Task: estimate the r2SCAN+D3(BJ)-ATM result for BaAgF$_5$(100) surface (space group P$\bar{1}$) (thickness t = 8.3 Å).
Answer: theoretical band-gap energy 1.34 eV

Q: What does HSE06 give for RbTeS$_2$ (space group P1)?
A: The average volume per atom is 35.1 A^3/atom.

Task: estimate the PBEsol result for Zr$_{\mathrm{Ta}}$ in Ta$_3$Ru (space group Pm$\bar{3}$n) (1 of 24 replaced).
Answer: average DOS within approximately ±0.4 eV of the Fermi level 0.645 states/eV per atom

Q: What does mBEEF give for MnRhP (space group P31m)?
A: The average DOS within approximately ±0.4 eV of the Fermi level is 0.406 states/eV per atom, the degree of spin polarisation around E$_F$ is -45.80 % and the highest spin magnetic moment among all atomic sites is 3.539 μB.

Task: estimate the HSE06 result for Sr$_2$AgBi(110) surface (space group Fm$\bar{3}$m) (thickness t = 8.4 Å).
Answer: theoretical band-gap energy 0.00 eV

Q: What does LDA give for Sc$_2$AgGa$_2$(100) surface (space group P4/mbm) (thickness t = 13.4 Å) (remark: doubtful: it includes the strain energy of another functional's geometry)?
A: The surface energy is 1.80 J/m^2.

Task: estimate the SevenNet-0 (machine-learned potential) result for copper indium telluride (space group Pmn2$_1$).
Answer: average volume per atom 31.2 A^3/atom
Experiment gives CuInTe2 (I-42d) a volume of 29.33 Å³/atom (diffraction).

Q: What does r2SCAN+rVV10 give for V$_{\mathrm{Co}}^{0}$ in SrCoRuGe$_2$ (space group I$\bar{4}$m2) (supercell of 25 atoms)?
A: The average DOS within approximately ±0.4 eV of the Fermi level is 0.524 states/eV per atom.

Task: estimate the SCAN result for SrAu$_3$Ga (space group P4/nmm).
Answer: average DOS within approximately ±0.4 eV of the Fermi level 0.306 states/eV per atom

Task: estimate the LDA (VWN) result for SnGeSSe (space group P2$_1$/m).
Answer: theoretical band-gap energy 0.76 eV

Q: What does HSE06 give for RuGa$_2$ (space group Fddd)?
A: The theoretical max. energy gap near E$_F$ is 0.572 eV and the theoretical occupied-unoccupied gap is 0.572 eV.
When it is measured, the band gap is 0.36 eV (polycrystal, 95% dense, Arrhenius fit of resistivity above 500 K).

Task: estimate the HSE06 result for a (110) film of SrTl (about 8 Å thick, with Li for the outermost Sr).
Answer: work function φ 3.35 eV

Q: What does LDA+SOC give for InSnTe (space group R$\bar{3}$m) (remark: doubtful: it includes the strain energy of another functional's geometry)?
A: The E$_f$ is -0.16 eV per atom.

Q: What does r2SCAN give for Rb$_3$KNa$_2$Li$_2$Te$_4$ (space group Fmm2)?
A: The formation energy referenced to the P$\bar{4}$m2 phases of K$_2$NaLiTe$_2$ and Rb$_2$NaLiTe$_2$ is 1.916 meV per atom.

Task: estimate the MS-B86bl result for Pt$_{\mathrm{i}}^{0}$ in Y$_4$PtGa$_3$ (space group P1) (32-atom cell, μ$_i$ = μ$_i$(pure element)) (remark: doubtful: it includes the strain energy of another functional's geometry).
Answer: formation energy 0.03 eV

Q: What does HSE06 give for BaGa$_2$Ge$_2$(100) surface (space group I4/mmm) (thickness t = 13.4 Å)?
A: The theoretical band-gap energy is 0.00 eV.

Task: estimate the DD-RSH-CAM result for V$_{\mathrm{Ag}}^{0}$ in CsAgO (space group I4/mmm) (supercell of 36 atoms) (remark: doubtful: the cell's symmetry or starting geometry may have kept it from a lower structure).
Answer: theoretical max. energy gap near E$_F$ 1.585 eV, theoretical occupied-unoccupied gap 0.979 eV and highest spin magnetic moment among all atomic sites 0.550 μB

Q: What does HSE06 give for V$_{\mathrm{Sc}}^{0}$ (site 1 of 2) in Sc$_4$SnC$_2$Sb (space group P$\bar{6}$m2) (supercell of 32 atoms)?
A: The average DOS within approximately ±0.4 eV of the Fermi level is 0.221 states/eV per atom.

Q: What does r2SCAN+SOC give for Hf$_{\mathrm{La}}$ (8-fold site) in La$_4$CuO$_7$ (space group C2/m) (1 of 12 replaced)?
A: The average DOS within approximately ±0.4 eV of the Fermi level is 0.095 states/eV per atom.

Task: estimate the HSE06 result for a two-dimensional (2D) nanosheet of Ga$_6$Te$_4$SeS (remark: doubtful).
Answer: CBM depth below vacuum 3.45 eV

Q: What does r2SCAN+rVV10 give for V$_{\mathrm{Au}}^{0}$ (site 1 of 4) in Au$_4$Ag$_5$InSn$_2$ (space group P3m1) (supercell of 48 atoms)?
A: The average DOS within approximately ±0.4 eV of the Fermi level is 0.296 states/eV per atom.

Task: estimate the r2SCAN result for MgSi$_2$O$_5$(001) surface (space group Cmcm) (thickness t = 4.8 Å).
Answer: valence band maximum below the vacuum level 7.38 eV

Q: What does PBEsol+D3 give for SiTeS (space group C2)?
A: The average volume per atom is 28.5 A^3/atom.

Task: estimate the r2SCAN result for Nb$_{\mathrm{i}}^{0}$ in Nb$_4$NiInC$_2$ (space group P$\bar{6}$m2) (supercell of 32 atoms).
Answer: largest host-atom relaxation distance 0.460 Å

Q: What does r2SCAN+D3(BJ) give for Ti$_{\mathrm{Ta}}$ (12-fold site) in Ta$_3$B$_2$ (space group P4/mbm) (1 of 18 replaced)?
A: The ΔE$_{sub}$ is -0.08 eV.

Q: What does HISS give for a boron atom occupying a zinc lattice site in a sheet of zinc molybdate (1 out of 6) (remark: doubtful)?
A: The CBM depth below vacuum is 4.75 eV.

Q: What does TM give for a neutral In-on-Al antisite in InGaAlN3 (space group P63mc) (48-atom cell, from the pure elements) (remark: doubtful: it includes the strain energy of another functional's geometry)?
A: The formation energy is 2.78 eV.

Task: estimate the r2SCAN result for v$_{\mathrm{F}}^{0}$ (site 5 of 5) in NaHf$_2$VF$_{11}$ (space group C2/m) (supercell of 30 atoms).
Answer: net μ$_{spin}$ per cell 7 μB and highest spin magnetic moment among all atomic sites 2.526 μB

Task: estimate the r2SCAN+D4 result for a neutral V_{Te} center (site 3 of 4) in rhombohedral ordered Sb₂S₀.₅Se₀.₅Te₂ (space group R3m) (40-atom cell, μi = μi(pure element)) (remark: doubtful: it includes the strain energy of another functional's geometry).
Answer: formation energy 1.69 eV

Task: estimate the SCAN+rVV10 result for Be2Sn2P2BiSb (space group P1) (remark: doubtful: it includes the strain energy of another functional's geometry).
Answer: formation energy referenced to the Cc phases of BeSnPBi and BeSnPSb 1.416 meV per atom

Q: What does r2SCAN give for BaLaSb (space group I4/mmm)?
A: The average DOS within approximately ±0.4 eV of the Fermi level is 1.054 states/eV per atom.

Task: estimate the PBEsol result for the (110) surface of Sc2RuCo (space group Fm-3m) (11.0 Å film).
Answer: work function φ 4.04 eV